DFT results

Na [Im-3m], at 2 GPa by PBEsol => a 3.930 Å, theoretical density 1.258 g/cm³, average nearest-neighbor distance 3.403 Å, shortest bond length from Na to its first coordination sphere 3.403 Å, longest Na–neighbour distance in the first coordination sphere 3.403 Å, volumetric strain -16.66 % [measured: Na (Im-3m) at ambient pressure: density = 0.968 g/cm³ (near STP); Na (bcc, Im-3m) at ambient pressure: a = 4.225 Å (0 K)]
antifluorite Li2Se, at 6 GPa by PBEsol => a 5.685 Å, theoretical density 3.357 g/cm³, average nearest-neighbor distance 2.462 Å, shortest bond length from Li to its first coordination sphere 2.462 Å, longest Li–neighbour distance in the first coordination sphere 2.462 Å, volumetric strain -12.26 % [measured: Li2Se (Fm-3m) at ambient pressure: density = 2.91 g/cm³; Li2Se (antifluorite, Fm-3m) at ambient pressure: a = 6.017 Å]
TaLuS2 [P-6m2] by PBEsol (remark: without LO-TO splitting) => highest phonon wavenumber at q = 0 (without LO–TO splitting) 408 cm^-1
InAlPAs [P3m1], +1.5% biaxial strain in the (0001) plane by PBEsol => second-order elastic constant C33 132.0 GPa, second-order elastic constant C44 28.24 GPa, E_strain 4.799 meV per atom, half-trace of the in-plane stress tensor (compression negative) 2.145 GPa, Poisson's ratio νH in the Hill approximation 0.271, longitudinal wave speed cL in a polycrystal 5.085 km/s
SrCAs2 [R-3m] by PBEsol => second-order elastic constant C44 -1.38 GPa
Ta2AlB6 [R-3m] by PBEsol => calculated electronic band gap 0.00 eV
infinite-layer CaCuO2, at 20 GPa by PBEsol => resistivity ρ at 300 K 4.1 micro-ohm cm
antifluorite Na2S [Fm-3m] by r2SCAN => volume per atom 22.8 Å^3/atom [measured: volume = 23.39 Å³/atom (diffraction)]